DFT results

## hexagonal SnIn<sub>2</sub>O (No. 194)
PBEsol results
remark: without LO-TO splitting
top zone-centre optical mode: 155 cm^-1

## δ′-Ti2N (I41/amd), +2.25% biaxial strain in the (110) plane
r2SCAN results
relative change in the (110) interplanar spacing: -1.767 %

## monoclinic Pd<sub>3</sub>Si<sub>4</sub> (No. 12)
r2SCAN results
mass density: 6.495 g/cm3
average nearest-neighbour interatomic distance: 2.438 Å
unit cell dimension a: 11.95 Å
lattice constant b: 3.671 Å
lattice parameter c: 5.053 Å
conventional unit cell angle β: 95.56 deg

## monoclinic TaCsAs<sub>2</sub>O<sub>8</sub> (No. 12), biaxially strained by -1% in the (010) plane
PBEsol results
average electron effective mass: 0.95 m_e

## TaCoNiTi (F-43m)
r2SCAN results
polycrystalline longitudinal elastic wave velocity v<sub>l</sub>: 5.293 km s⁻¹
isotropic aggregate V<sub>S</sub>: 2.722 km s⁻¹
Debye temperature derived from elastic moduli: 376.2 K

## tetragonal Cu<sub>3</sub>AsTe<sub>4</sub> (No. 121)
PET-MAD-S 1.6 (machine-learned potential) results
remark: without LO-TO splitting
top zone-centre optical mode: 193 cm^-1

## orthorhombic RuMnTa<sub>4</sub> (No. 59)
PBEsol results
E<sub>f</sub>: -0.21 eV/atom

## Au2InSn (P4/mmm)
LDA results
density of states N(E) averaged over approximately E<sub>F</sub> ± 0.2 eV: 0.398 states/eV per atom

## tetragonal vanadium disilicide (VSi<sub>2</sub>) (No. 139), at the lattice parameters of VGe<sub>2</sub>
LDA results
density of states N(E) averaged over approximately E<sub>F</sub> ± 0.2 eV: 0.451 states/eV per atom
Fermi-surface average of v<sub>F</sub>: 4.643 10⁵ m/s

## tetragonal Cu<sub>2</sub>Ni<sub>5</sub>Cr (No. 139)
WC results
calculated energy band gap: 0.00 eV

## triclinic Cu<sub>3</sub>Au<sub>3</sub>P<sub>2</sub>S<sub>8</sub> (No. 1)
HSE06 results
mass density: 5.635 g/cm3
average nearest-neighbour interatomic distance: 2.152 Å
unit cell dimension a: 6.176 Å
lattice constant b: 6.358 Å
lattice parameter c: 8.267 Å
Au-site bond length averaged over the 4 nearest neighbours: 2.633 Å

## ferroelectric orthorhombic zirconium dioxide, biaxially strained by +1.5% in the (010) plane
revTPSS results
hole effective mass m<sub>h</sub>* harmonically averaged over directions: 2.157 m_e

## trigonal ordered Cd<sub>0.375</sub>Zn<sub>0.625</sub>S<sub>0.75</sub>Se<sub>0.25</sub> (No. 156)
PET-MAD-S 1.6 (machine-learned potential) results
VRH shear modulus G: 23.38 GPa
Young's modulus (Voigt–Reuss–Hill average): 62.55 GPa
second-order elastic constant C<sub>11</sub>: 95.65 GPa
second-order elastic constant C<sub>12</sub>: 48.68 GPa
second-order elastic constant C<sub>13</sub>: 41.79 GPa
second-order elastic constant C<sub>33</sub>: 124.4 GPa

## SiAsS3 (C2/m)
TPSS results
E<sub>onset</sub> (α = 10 μm⁻¹): 2.347 eV
reflectance at 589 nm: 34.12 %
optical constant n at 589 nm: 3.807
extinction coefficient κ (λ = 589 nm): 0.094
optical constant n at 193 nm: 1.624
extinction coefficient κ (λ = 193 nm): 1.777

## tetragonal In<sub>8</sub>IrLa<sub>2</sub> (No. 123)
r2SCAN results
E<sub>f</sub>: -0.56 eV/atom

## ilmenite-type LiNbO3 (R-3), +2.25% uniaxial strain along [1-100], other dimensions held
r2SCAN results
remark: doubtful
hole effective mass m<sub>h</sub>* harmonically averaged over directions: 1.808 m_e

## Ca2Al2S2Se3 (P-3m1)
DD-RSH-CAM results
calculated energy band gap: 2.64 eV

## tetragonal ordered Cs<sub>0.5</sub>Rb<sub>0.5</sub>Br<sub>0.5</sub>I<sub>0.5</sub> (No. 123), under uniaxial strain of -1% in the [100] direction
B3PW91 results
calculated smallest valence-to-conduction band gap at the same k-point: 5.433 eV

## rhombohedral VCr<sub>2</sub>CdO<sub>6</sub> (No. 146)
PBEsol+DMFT results
calculated energy band gap: 0.66 eV

## coesite (SiO2) (C2/c), -2.4% uniaxial strain along [001], other dimensions held
BKS (force field) results
energy relative to the unstrained structure: 3.541 meV atom⁻¹
axial stress under uniaxial loading (tensile positive): -4.099 GPa

## ScCa2TaO6 (Fm-3m)
PBEsol results
calculated energy band gap: 3.12 eV

## demicheleite-(Br) (bismuth sulfobromide) (No. 62)
r2SCAN+D3(BJ) results
average electron effective mass: 0.43 m_e

## monoclinic Sn<sub>3</sub>WS<sub>5</sub>Se<sub>3</sub> (No. 8)
mBEEF results
remark: doubtful: it includes the strain energy of another functional's geometry
E<sub>f</sub>: -0.31 eV/atom

## RbCo2Se2 (I4/mmm), on the lattice of CsCo2Se2
MS-PBEl results
remark: doubtful: it relaxed to a cell whose proportions differ from the given one's by over 8%
density of states N(E) averaged over approximately E<sub>F</sub> ± 0.2 eV: 0.348 states/eV per atom
spin polarization near E<sub>F</sub>: -21.84 %
largest single-site spin moment (m<sub>max</sub>): 2.214 μ_B
expt.: unstrained RbCo2Se2 (I4/mmm): ordered moment 0.59 μB (single crystal, for Co, SQUID-VSM magnetisation)

## tetragonal Rb<sub>2</sub>GeH<sub>5</sub>F (No. 107)
HSE06 results
calculated smallest valence-to-conduction band gap at the same k-point: 3.109 eV
VRH shear modulus G: 8.10 GPa
Young's modulus (Voigt–Reuss–Hill average): 20.85 GPa
second-order elastic constant C<sub>11</sub>: 31.31 GPa
second-order elastic constant C<sub>12</sub>: 11.42 GPa
second-order elastic constant C<sub>13</sub>: 9.98 GPa

## PbSnMgTe3 (C2/m), C2 order with 57% unlike pairs
r2SCAN results
remark: doubtful: a label or description may not fit the structure that was computed
median optical transition energy E<sub>med</sub>: 2.543 eV
energy relative to the Imm2 ordering: -6.199 meV atom⁻¹

## triclinic C<sub>6</sub>H<sub>6</sub>AlIO<sub>2</sub> (No. 2)
rVV10 results
remark: doubtful
hole effective mass m<sub>h</sub>* harmonically averaged over directions: 2.414 m_e

## tetragonal perovskite strontium stannate, under uniaxial strain of -1.2% in the [110] direction
r2SCAN results
atomic volume: 13.2 Å3/atom
expt.: unstrained SrSnO3 (Pnma): volume 13.13 Å³/atom (diffraction)

## tetragonal TcBa<sub>2</sub>O<sub>4</sub> (No. 139)
PBEsol results
reflectance at 589 nm: 9.438 %
optical constant n at 589 nm: 1.879
extinction coefficient κ (λ = 589 nm): 0.100
optical constant n at 193 nm: 2.634
extinction coefficient κ (λ = 193 nm): 1.133

## rhombohedral NiFe<sub>3</sub> (No. 166)
r2SCAN results
Fermi-surface average of v<sub>F</sub>: 4.691 10⁵ m/s
spin polarization near E<sub>F</sub>: -52.66 %
VRH shear modulus G: 85.45 GPa
Young's modulus (Voigt–Reuss–Hill average): 222.5 GPa
second-order elastic constant C<sub>11</sub>: 331.2 GPa
second-order elastic constant C<sub>12</sub>: 150.4 GPa

## Ag3NbS3Se (R3m)
mTASK results
average electron effective mass: 1.82 m_e

## orthorhombic Ag<sub>2</sub>Cu<sub>3</sub>Ni<sub>4</sub> (No. 44)
PET-OMat-S (machine-learned potential) results
VRH shear modulus G: 48.88 GPa
Young's modulus (Voigt–Reuss–Hill average): 132.1 GPa
ν<sub>H</sub>: 0.351
polycrystalline longitudinal elastic wave velocity v<sub>l</sub>: 4.766 km s⁻¹
isotropic aggregate V<sub>S</sub>: 2.281 km s⁻¹
Debye temperature derived from elastic moduli: 328.2 K